Within AM05, face-centered cubic palladium is found to have an atomic volume of 14.6 Å^3/atom. In experiments on it, the volume is 14.71 Å³/atom (diffraction).

FeZn3C4 (space group Immm) (at 8 GPa) was studied in SevenNet-0 (machine-learned potential) (remark: doubtful: it relaxed to a cell whose proportions differ from the given one's by over 8%), where its atomic volume equals 9.4 Å^3/atom.

ordered Sc0.5Al0.5N (space group Cm) (+1.5% uniaxial strain along [001]) was studied in PET-OMat-S (machine-learned potential), where its atomic volume equals 12.4 Å^3/atom.

Within PET-OMat-S (machine-learned potential), Ge5C3 (space group Amm2) (at 15 GPa) is found to have an atomic volume of 13.4 Å^3/atom.

Within PBEsol, AlB2-type calcium disilicide (space group P6/mmm) is found to have an atomic volume of 19.8 Å^3/atom. As measured, CaSi2 (P-3m1) has a volume of 22.25 Å³/atom (diffraction).

LaZnSbS (space group P4/nmm) was studied in PBE, where its atomic volume equals 25.7 Å^3/atom.

GaB5N3As3 (space group P-6m2) was studied in rev-vdW-DF2, where its atomic volume equals 14.0 Å^3/atom.

Within PBEsol, Y2NiAlO6 (space group R-3) (+1% biaxial strain in the (0001) plane) is found to have an atomic volume of 10.3 Å^3/atom.

Within LDA, bcc iron (space group Im-3m) is found to have an atomic volume of 10.4 Å^3/atom. When it is measured, the volume is 11.78 Å³/atom (298 K, diffraction).

Within PBEsol, ZrSn3S8 (space group R-3m) is found to have an atomic volume of 23.1 Å^3/atom.

Ti2WMoAl12 (space group I4/mmm) (at 9 GPa) was studied in PBEsol, where its atomic volume equals 14.2 Å^3/atom.

Mo4FeCoB4 (space group P4/m) (-2% biaxial strain in the (110) plane) was studied in MACE-MPA-0 (machine-learned potential), where its atomic volume equals 10.1 Å^3/atom.

Within PET-OMat-S+D3(BJ) (machine-learned potential), Ti3GeO8 (space group Cm) (+1.5% biaxial strain in the (100) plane) is found to have an atomic volume of 11.5 Å^3/atom.

tantalum oxytribromide (space group C2/m) was studied in rVV10, where its atomic volume equals 24.9 Å^3/atom.

ordered W0.5Mo0.5N (space group P3m1) was studied in PBE, where its atomic volume equals 11.9 Å^3/atom.

Within r2SCAN, Ba2SrTi3O9 (space group Cm) (+1% biaxial strain in the (001) plane) is found to have an atomic volume of 12.9 Å^3/atom.

Within MACE-MPA-0 (machine-learned potential), HfTiZr2Se8 (space group I-42m) is found to have an atomic volume of 24.0 Å^3/atom.

Within GFN1-xTB (tight binding), CuPt-ordered Ga0.5Al0.5As (-4.5% uniaxial strain along [0001]) is found to have an atomic volume of 22.3 Å^3/atom.

LuTaO4 (space group P2/c) was studied in SevenNet-l3i5 (machine-learned potential), where its atomic volume equals 12.6 Å^3/atom. Experiment gives it a volume of 11.92 Å³/atom (diffraction).

ordered GaTe0.5Se0.5 (space group P3m1) (-1.6% biaxial strain in the (0001) plane) was studied in PET-OMat-S+D3(BJ) (machine-learned potential), where its atomic volume equals 26.5 Å^3/atom.

Within PBEsol, Na2Zn2O3 (space group P21/c) (-2.4% biaxial strain in the (100) plane) is found to have an atomic volume of 12.4 Å^3/atom. In the lab, unstrained Na2Zn2O3 (P21/c) shows a volume of 12.91 Å³/atom (diffraction).

Within MACE-MPA-0 (machine-learned potential), HgZnSeTe (space group R3m) (-2% uniaxial strain along [0001]) is found to have an atomic volume of 30.0 Å^3/atom.

AuCu3-type YTl3 was studied in PET-OMAD-S (machine-learned potential), where its atomic volume equals 25.5 Å^3/atom. When YTl3 (Pm-3m) is measured, the volume is 25.71 Å³/atom (diffraction).

Within CHGNet 0.3.0 (machine-learned potential), cubic tin telluride is found to have an atomic volume of 33.0 Å^3/atom. In experiments on it, the volume is 31.55 Å³/atom (diffraction).